Simulation summary

[DFT-PBEsol] MnNi (Amm2, orthorhombic), uniaxial [010] strain of +3%: lattice constant a = 3.995 Å, lattice constant b = 2.583 Å, lattice constant c = 4.219 Å, density = 8.669 g/cm³, mean distance to the nearest neighbour = 2.467 Å, shortest distance from Mn to its first shell of neighbours = 2.467 Å
[PET-OMat-S (machine-learned potential)] Ag3Au3Sn2 (R3m): lowest optical phonon at the zone centre (negative if imaginary) = 21.53 cm⁻¹
[DFT-PBE] NbAlN2 (P-3m1), -2.4% biaxial strain in the (0001) plane: lowest optical phonon at the zone centre (negative if imaginary) = 227.9 cm⁻¹
[DFT-PBE] Li2TaNbO6 (R3, rhombohedral), biaxially strained by +3% in the (0001) plane: lattice constant a = 5.407 Å, lattice constant c = 14.36 Å, density = 5.255 g/cm³, mean distance to the nearest neighbour = 1.988 Å, shortest distance from Nb to its first shell of neighbours = 1.914 Å, longest distance from Nb to its first shell of neighbours = 2.161 Å
[DFT-PBEsol] NaAgSe (P4/nmm, tetragonal): formation energy = -0.6 eV per atom
[TASK] Ba3ZrHf2O9 (P4/mmm, tetragonal), in the Pb3ZrHf2O9 lattice: calculated smallest direct gap = 4.815 eV
[GFN1-xTB (tight binding)] Sn3Ge3Si4 (Imm2) (remark: without LO-TO splitting): highest zone-center phonon frequency = 355 cm⁻¹
[PET-OMat-S (machine-learned potential)] Li2MgMnPd4 (R-3m, rhombohedral), biaxially strained by -2.4% in the (0001) plane: energy relative to the unstrained cell = 10.00 meV/atom, mean in-plane stress, positive in tension = -4.705 GPa
[DFT-HSE06] BST 50/50 (Pmm2, orthorhombic): calculated smallest direct gap = 3.599 eV [observed: BaSrTi2O6 (alloy, Pm-3m): smallest direct gap 3.96 eV (film, optical transmittance)]
[DFT-PBEsol] tetragonal zirconium(IV) oxide (remark: without LO-TO splitting): highest zone-center phonon frequency = 641 cm⁻¹ [observed: highest zone-centre phonon 648 cm⁻¹ (tetragonal, powder, Raman spectroscopy)]
[DFT-PBEsol] cubic indium monoarsenide (F-43m, cubic): volume = 28 Å³ per atom [observed: volume 27.79 Å³/atom (diffraction)]
[HSE06@PBE] In2PAs (P-4m2, tetragonal): calculated smallest direct gap = 0.768 eV
[DFT-PBE] Fe6Co2PtNi3 (Pm, monoclinic): volume = 12 Å³ per atom
[DFT (LDA)] Ni4AuCuSn2 (R-3m), -0.75% uniaxial strain along [11-20]: volume = 13 Å³ per atom
[DFT-r2SCAN] InBPAs (Pmm2, orthorhombic): formation energy = 0.0 eV per atom
[DFT-PBE] Bi2SeS2, sheet: ionization potential = 5.1 eV
[RPBE] Pb2HfTiO6 (Pmm2, orthorhombic), uniaxial [010] strain of +1.5%: calculated band gap = 2.4 eV
[PET-OMAD-S (machine-learned potential)] TlPbI3 (Pm-3m): shear modulus (Hill average) = 4.88 GPa, Young's modulus (Hill average) = 13.51 GPa, elastic constant C11 = 49.53 GPa, elastic constant C12 = 4.55 GPa, elastic constant C44 = 0.34 GPa, Poisson's ratio (Hill average) = 0.385
[DFT-PBE] InBiGe2P4 (I-4): volume = 24 Å³ per atom
[CHGNet 0.3.0 (machine-learned potential)] Ni2GeSi (P21/m), -2.4% uniaxial strain along [100]: energy relative to the unstrained cell = 1.513 meV/atom, uniaxial stress, positive in tension = -1.586 GPa
[DFT-r2SCAN] La2NiSnO6 (Fm-3m, cubic), P = 10 GPa: net magnetic moment = 0.2 μB per atom
[DFT-PBEsol] CeRu2Si2 (I4/mmm, tetragonal), uniaxial [100] strain of -1%: volume = 17 Å³ per atom [observed: unstrained CeRu2Si2 (I4/mmm): volume 17.15 Å³/atom (diffraction)]
[DFT-PBE] β-trigermanium tetranitride (P6_3/m, hexagonal): energy relative to the I-43d structure = -60.77 meV/atom
[rev-vdW-DF2] MoBiF (P-6m2): density of states within about 0.2 eV of the Fermi level = 0.781 states/eV per atom, spin polarisation near the Fermi level = 48.79 %, largest spin moment on one atom = 1.767 μB
[DFT-PBE] TbCo4Al8 (I4/mmm, tetragonal): lattice constant a = 8.540 Å, lattice constant c = 5.104 Å
[DFT-PBEsol] Cs2AgInCl6 (P4/mmm): volume = 28 Å³ per atom [observed: Cs2AgInCl6 (Fm-3m): volume 28.68 Å³/atom (213 K, diffraction)]
[DFT-PBEsol] Ba2AsTaO6 (P4/mmm, tetragonal): volume = 14 Å³ per atom
[DFT (LDA)] CdZnS2 (P-4m2, tetragonal), in the CdZnSe2 lattice: mean distance to the nearest neighbour = 2.464 Å, mean distance from the S site to its 4 nearest neighbours = 2.504 Å
[DFT-r2SCAN] Cs3CeF6 (Fm-3m, cubic): volume = 26 Å³ per atom [observed: volume 24.48 Å³/atom (diffraction)]
[DFT (LDA)] cubic LaAlO3 (Pm-3m), +1.5% biaxial strain in the (001) plane: calculated smallest direct gap = 3.331 eV [observed: unstrained LaAlO3 (perovskite, R-3c): band gap 5.6 eV]
[DFT-r2SCAN] rock-salt RbBr (Fm-3m), +2% biaxial strain in the (001) plane: mean electron effective mass = 0.38 electron masses
[PET-OMAD-S (machine-learned potential)] Ga4PAs2Sb (Pmm2, orthorhombic): volume = 23 Å³ per atom